DFT results

| Crystal | Space group | System | Method | Remark | Result | expt. |
|---|---|---|---|---|---|---|
| Nb2CSi | Pmm2, #25 | - | DFT-PBEsol | without LO-TO splitting | top zone-centre optical mode 600 cm-1 | - |
| TeOSe | P2_1/m, #11 | - | DFT (LDA) | - | volume per atom 18 Å3/atom | - |
| AuIrO2 | P6_3/mmc, #194 | - | MACE-MPA-0 (machine-learned potential) | without LO-TO splitting | top zone-centre optical mode 481 cm-1 | - |
| Al2Se2S | Cm, #8 | - | DFT (LDA) | doubtful | effective mass of electrons 0.37 m0 | - |
| LaLuCo2Si2 | Imma | - | DFT-r2SCAN | - | formation energy per atom -0.7 eV atom⁻¹ | - |
| Ca2GeO4 | Pbam, #55 | - | DD-RSH-CAM | - | calculated band gap 6.3 eV | - |
| InNbO4 | Cmmm, #65 | - | DFT (LDA) | - | formation energy per atom -2.6 eV atom⁻¹ | - |
| InAl2GaPSb3 | Cm, #8 | - | DFT-PBEsol | - | formation energy per atom -0.1 eV atom⁻¹ | - |
| SrMgZnAgSi2 | Cm, #8 | - | DFT-HSE06 | doubtful: it includes the strain energy of another functional's geometry | ΔH_mix relative to SrMgAg2Si2 (P-3m1) and SrMgZn2Si2 (P-3m1) 12.70 meV per atom | - |
| ScBiOS2 | Ima2, #46 | - | DFT-PBEsol | - | volume per atom 18 Å3/atom | - |
| HfCdNAs | R-3m, #166 | - | PET-OMat-S (machine-learned potential) | - | formation energy per atom -0.8 eV atom⁻¹ | - |
| ScB3N4 | Pm | - | DFT-r2SCAN | - | mean interatomic distance between boron and its 4 nearest neighbouring atoms 1.700 Å | - |
| RbKZrF6 | P312, #149 | - | PET-MAD-S 1.6 (machine-learned potential) | - | Hill shear modulus 8.79 GPa; E_VRH 22.69 GPa; elastic stiffness coefficient c11 47.20 GPa; elastic stiffness coefficient c12 26.52 GPa; elastic stiffness coefficient c13 12.08 GPa; elastic stiffness coefficient c33 13.06 GPa | - |
| Na2AuCuSe2 | C2/m | - | r²SCAN+D3(BJ)-ATM | - | hole effective mass m_h* harmonically averaged over directions 0.799 m0 | - |
| In3Ge | I4/mmm, #139 | on the lattice of In3Sn | DFT-r2SCAN | doubtful | DOS near E_F (about ±0.2 eV) 0.471 states/eV per atom | - |
| Y2GeS | R-3m, #166 | - | DFT-r2SCAN | - | DOS near E_F (about ±0.4 eV) 0.241 states/eV per atom; highest Gamma-point phonon wavenumber of the calculated cell 243.8 cm-1 | - |
| Pb5S2Se3 | I4/mmm | +3% biaxial strain in the (001) plane | GW (G₀W₀@HSE06) | - | calculated band gap 0.9 eV | - |
| Sc4PSb3 | Cmmm | - | SCAN | - | calculated band gap 0.0 eV | - |
| YIn2ScN4 | Pm, #6 | - | MGGAC | - | effective mass of electrons 0.19 m0 | - |
| ZnBeSi2As4 | I-4, #82 | - | DFT-PBEsol | doubtful | effective mass of electrons 0.30 m0 | - |
| CaPt4Ag | F-43m, #216 | - | MS-B86bl | - | formation energy per atom -0.5 eV atom⁻¹ | - |
| CaCuNiP2 | I-4m2, #119 | - | rSCAN | - | DOS near E_F (about ±0.2 eV) 0.254 states/eV per atom | - |
| monoclinic Ga2O3 | - | +3% biaxial strain in the (010) plane | rVV10 | - | volume per atom 12 Å3/atom | unstrained Ga2O3 (C2/m): volume 10.44 Å³/atom (273 K, diffraction) |
| Co2FeSn3 | Cmmm, #65 | - | DFT-PBEsol | not the ground state | net spin moment 0.2 μ_B/atom | - |